Calculated properties

- NbTaN₂ (P-6m2): LDA (remark: without LO-TO splitting) maximum zone-center phonon frequency (no LO-TO splitting) 632 1/cm
- epsilon-FeSi-type NiSi, (001) surface plane, 6.7 Å film: r2SCAN+rVV10 (remark: doubtful: it includes the strain energy of another functional's geometry) surface energy γ 1.24 J m-2
- HfN (P63/mmc): PBE heat of formation -1.73 eV/atom [lab value: HfN (cubic, Fm-3m): formation enthalpy -88.24 kcal/mol]
- FeB-type HfSi, (010) surface plane, 3.8 Å film: PBE ⟨dNN⟩ 2.585 angstrom, extent of the slab's atomic coordinates along the surface normal 2.173 angstrom, shortest interatomic distance 2.458 angstrom
- Na2BaMgN2O8 (P-3): PBE+D3 (remark: doubtful: it includes the strain energy of another functional's geometry) heat of formation -1.38 eV/atom
- MoW3S8 (Imm2), neutral W vacancy (site 2 of 2), 24-atom cell: GFN1-xTB (tight binding) computed largest energy gap near the Fermi level 0.339 eV, computed electronic gap between occupied and empty levels 0.339 eV [lab value: Mo0.25W0.75S2 (alloy, P63/mmc): band gap 2.27 eV (1 layer, 300 K, scanning tunnelling spectroscopy)]
- RuCo₃ (P6₃/mmc), iridium dopant on a ruthenium site, 1 in 6: PBEsol substitution energy -0.30 eV
- Sc4Y2O9 (R3), neutral Y vacancy (7-fold site), 60-atom cell, from the pure elements: r2SCAN ΔEf 13.41 eV
- Mg3ZnCd4S8 (Pm): PET-OMAD-S+D3(BJ) (machine-learned potential) S-wave velocity of the polycrystalline material 2.070 km s⁻¹, ΘD (elastic) 246.4 K
- ZnMgO₂ (Cm), neutral vacancy on the magnesium sublattice (site 3 of 4), 32-atom cell: PBE average outward displacement of the defect's nearest neighbors 0.221 angstrom, maximum host-atom displacement 0.260 angstrom
- YNbO4 (P2/c), (001) surface, 10.5 Å film: PBE0@PBE electron affinity (EA) 2.48 eV
- BiSbTe₃ (P1), neutral bismuth-on-antimony antisite defect (site 3 of 3), 30-atom cell, from the pure elements: LDA (remark: doubtful: it includes the strain energy of another functional's geometry) ΔEf -0.27 eV